Crystal  Symmetry  System  Theory  Remark  Result  experiment
Ti2AlN  P63/mmc  (10-10) surface, 5.1 Å film  HSE06 hybrid DFT  -  DOS near EF (about ±0.2 eV) 0.565 states/eV per atom  -
Nb₂MoCN₂  P3m1  -  r2SCAN meta-GGA  -  a 2.941 Å; c 8.594 Å  -
pyrochlore lutetium pyrogermanate  -  antimony-on-germanium substitution, sublattice concentration 1/8  r2SCAN meta-GGA  doubtful  ΔE_sub 3.21 eV  -
Nb₃TeSe  Fmm2  -  r2SCAN+D3(BJ)  -  average distance d_avg from Se to the 5 nearest atoms 2.700 Å  -
Pd₂TeSe₆  P-31m  (0001) face, 9.7 Å slab  HSE06 hybrid DFT  doubtful: this k-mesh is coarse for a metal  workfunction 5.12 eV  -
CoPd4Al5  P4/mmm  -  optPBE-vdW  -  DOS near EF (about ±0.2 eV) 0.357 states/eV per atom; spin polarisation of the electronic states near the Fermi level 0.84 %; maximum local spin moment 0.506 μB  -
LaY₂ScIn₄  R-3m  neutral missing scandium atom, supercell size: 32 atoms, reference: pure elements  PET-OMAD-S (machine-learned potential)  -  defect formation enthalpy ΔHf 1.47 eV  -
Cs₄Ag₂PBi  Amm2  -  DFT-LDA  -  calculated maximum gap around the Fermi energy 0.856 eV; calculated energy gap between occupied and unoccupied states 0.856 eV  -
Rb₂LaNb₂O₇Cl  P4/mmm  -  r2SCAN meta-GGA  -  a 3.886 Å; c 15.07 Å  a = 3.887, c = 14.91 Å (powder, diffraction)
MgAu₂AgAl₂  P-3m1  (10-10) face, 15.5 Å slab  BLYP  doubtful: it includes the strain energy of another functional's geometry  surface energy σ 0.62 J/m2  -
ZrAuIn  P6₃/mmc  (11-20) face, 9.6 Å slab  r2SCAN+SOC  -  DOS near EF (about ±0.2 eV) 0.530 states/eV per atom  -
MgHf₂S₄  C2/m  (001) face, 16.4 Å slab  PET-OMat-S (machine-learned potential)  -  surface energy σ 1.54 J/m2  -
W5RuIr4  P4/mmm  (110) surface, 7.8 Å film  r2SCAN+D3(BJ)-ATM+SOC  -  calculated band gap Eg 0.00 eV  -
tricalcium silicate  P6₃mc  neutral missing silicon atom, 36-site supercell  HSE06 hybrid DFT  doubtful: two programs disagree under PBEsol  net spin magnetization integrated over the cell 4 μB  -
tetragonal barium peroxide  I4/mmm  silicon-on-oxygen substitution, sublattice concentration 1/16  DFT-LDA  -  net spin magnetization integrated over the cell 2 μB; maximum local spin moment 0.376 μB  -
Au₂CuSn₃  P6₃22  -  DFT (PBEsol)  -  lowest optical phonon frequency at Γ (imaginary shown as negative) 31.05 cm^-1  -